First-principles data

| Crystal | Symmetry | System | lab value | Theory | V/N [Å³ per atom] |
|---|---|---|---|---|---|
| Ga2CrTeO8 | Cmmm, #65 | - | - | r2SCAN | 10.2 |
| PbGe7SeTe7 | Cm, #8 | - | - | PET-OMat-S (machine-learned potential) | 29.0 |
| YCo2Si2 | I4/mmm, #139 | 10 GPa | - | vdW-DF-C09 | 13.6 |
| KLi2Pb2Cl8 | P-1, #2 | - | - | PET-MAD-S 1.6 (machine-learned potential) | 29.8 |
| potassium hypochromate | I-42m, #121 | - | - | PBEsol | 18.2 |
| SrMgNiPdSi2 | P2/m, #10 | - | - | r2SCAN | 18.4 |
| C3H20N4S10 | Fmm2, #42 | 1 GPa | - | MACE-MPA-0+D3(BJ) (machine-learned potential) | 12.5 |
| Ge2C3 | Imma | - | - | rVV10 | 13.0 |
| zinc-blende InP | F-43m | - | volume 25.41 Å³/atom (diffraction) | PET-MAD-S 1.6 (machine-learned potential) | 25.7 |
| tin monoselenide | I4/m, #87 | 2 GPa | SnSe (Fm-3m) at ambient pressure: volume 27.27 Å³/atom (diffraction) | PBEsol | 28.9 |
| Cs3MoO3H3 | R3, #146 | - | - | r2SCAN | 20.5 |
| PdCu | R-3m, #166 | 6 GPa | PdCu (Pm-3m) at ambient pressure: volume 13.34 Å³/atom (diffraction) | MEAM (force field) | 12.6 |
| Mo3MnSn2C2 | P3m1, #156 | - | - | PET-OMat-S (machine-learned potential) | 14.3 |
| ordered CuBS1.5Se0.5 | P1, #1 | ordering with C2 symmetry, 50% of pairs unlike | - | PET-OMAD-S (machine-learned potential) | 14.4 |
| Ni4Co4Si3Ge | Pm | - | - | r2SCAN | 10.7 |
| FeCo4In5 | P4/mmm, #123 | - | - | r2SCAN | 15.5 |
| Ta2Al3Ti2 | R-3m | - | - | r2SCAN | 16.4 |
| ZrSnPt2Se8 | P1, #1 | ε_biax = +1% in the (001) plane | - | rev-vdW-DF2 | 24.1 |
| RePd5Sn | P4/mmm, #123 | - | - | PBEsol | 16.3 |
| GaAl4N2As3 | I-4m2, #119 | 3 GPa | - | r²SCAN+D3(BJ) | 16.2 |
| ordered Hf1.5Ti0.5BiAs | P3m1, #156 | - | - | PBEsol | 21.2 |
| W3Pd2 | I4/mmm, #139 | ε_biax = +2% in the (110) plane | - | PET-OMAD-S (machine-learned potential) | 15.1 |
| Ag2CdGeO3Se | Cm | - | - | HSE06 | 17.3 |
| ordered Al0.5In0.5P0.25As0.25Sb0.5 | Amm2, #38 | - | - | vdW-DF | 30.4 |